formula & space group & system & theory & calculated electronic band gap [eV] & measured \\
\hline
CdO & Fm-3m & at 12 GPa & DFT (PBE) & 0.00 & CdO (Fm-3m) at ambient pressure: optical gap 2.1 eV (mostly optical gaps, may exceed electronic gap) \\
Ga8P7As & R3 & - & HSE06@PBE & 0.55 & - \\
PbSnO2 & No. 99 & - & GW (G₀W₀@PBE) & 0.97 & - \\
SnSSe & No. 160 & on the lattice of WSSe & revTPSS & 0.00 & SnSSe (alloy, P-3m1): band gap 1.59 eV (nanostructure, diffuse reflectance) \\
GaAlAs2 & Cm & - & r2SCANh & 1.75 & - \\
ordered Si0.5Ge0.5 & No. 166 & +2% uniaxial strain along [11-20] & DFT (PBE) & 0.19 & Si0.5Ge0.5 (alloy, amorphous): optical gap 1.45 eV (film, hydrogenated a-Si,Ge:H, about 50 at.% Ge, glow discharge, Tauc plot) \\
ordered Hg0.5Zn0.5S & No. 156 & -1% biaxial strain in the (10-10) plane & HSE06@PBE & 1.47 & - \\
ZrSi2O6 & No. 21 & -3% uniaxial strain along [010] & HSE06@PBE & 6.76 & - \\
Ga6AlP2As5 & Cm & -0.5% uniaxial strain along [100] & DFT (PBEsol) & 0.71 & - \\
ordered Sc0.5Ga0.5N & No. 156 & +4.5% biaxial strain in the (11-20) plane, other dimensions held & DFT (LDA) & 1.80 & - \\
Ga2AlN3 & No. 156 & at 6 GPa & HSE06@PBE & 3.68 & Ga2AlN3 (alloy, P63mc): band gap 4.09 eV (film, photoluminescence peak) \\
zinc-blende ZnSe & No. 216 & - & PBE+D3 & 1.30 & band gap 2.7 eV (bulk) \\
Y2SiGeO7 & No. 8 & -3% uniaxial strain along [010], other dimensions held & HSEsol & 6.21 & - \\
cubic double perovskite Sr2CdWO6 & No. 225 & - & r2SCAN+D3(BJ)-ATM & 3.41 & - \\
ordered Sn0.5Si0.5C & No. 186 & - & GW (G₀W₀@PBE) & 1.70 & - \\
cadmium metagermanate & No. 148 & on the lattice of MnGeO3 & LAK & 3.23 & - \\
dicesium sodium yttrium hexachloride & No. 225 & on the lattice of Cs2NaLaCl6 & HSE06@PBE & 6.65 & - \\
natrite (disodium carbonate) & - & +1% biaxial strain in the (010) plane & HSE06@PBE & 5.58 & - \\
LiCuGa2S4 & C2 & - & PBE0 & 3.75 & - \\
CePbAl2O6 & R32 & -2.4% biaxial strain in the (0001) plane & DFT (PBE) & 0.35 & - \\
disilver sulfide & No. 63 & -2.4% biaxial strain in the (100) plane & PBE0 & 1.97 & unstrained Ag2S (α): band gap 0.9 eV (bulk, approximate) \\
cadmoselite (cadmium(II) selenide) & - & +0.8% biaxial strain in the (11-20) plane & HSE06@PBE & 1.36 & unstrained CdSe (hexagonal, P63mc): band gap 1.7 eV \\
InB3O6 & No. 5 & - & hybrid DFT (HSE06) & 4.97 & - \\
Sn2SSe3 & P-3m1 & at 0.5 GPa & PBE+D3(BJ) & 0.47 & - \\